Simulation summary

MACE-MPA-0 (machine-learned potential) run on HfAl₂SrO₆ in No. 123 finished: Hill-averaged shear modulus G_H = 107.4 GPa, aggregate Young's modulus Y (VRH) = 269.6 GPa, C11 = 298.9 GPa, C12 = 146.0 GPa, C13 = 104.0 GPa, C33 = 350.0 GPa
PBEsol+D3(BJ) run on GaSb finished: Hill-averaged shear modulus G_H = 32.69 GPa, aggregate Young's modulus Y (VRH) = 82.31 GPa, C11 = 86.87 GPa, C12 = 41.84 GPa, C44 = 41.98 GPa; vs experiment: shear modulus 34.2 GPa (isotropic average of measured elastic constants), Young's modulus 76 GPa (cubic, 298 K), C11 88.39 GPa (single crystal, 298 K), C12 40.4 GPa (cubic, 298 K), C44 43.3 GPa (zincblende, single crystal)
MACE-MPA-0 (machine-learned potential) run on GeZn₃O₄ in No. 123 finished: Hill-averaged shear modulus G_H = 39.02 GPa, aggregate Young's modulus Y (VRH) = 107.2 GPa, C11 = 204.4 GPa, C12 = 103.8 GPa, C13 = 116.9 GPa, C33 = 187.2 GPa
PET-OMat-S (machine-learned potential) run on In₂ScYN₄ in No. 5 finished: Hill-averaged shear modulus G_H = 93.64 GPa, aggregate Young's modulus Y (VRH) = 234.8 GPa, Γ-point frequency of the computational cell's topmost phonon branch = 564.5 1/cm, total energy with respect to the Pmm2 configuration with 46% unlike-atom pairs = 8.972 meV per atom, ν (Hill average) = 0.254, polycrystalline longitudinal elastic wave velocity v_l = 6.541 km s⁻¹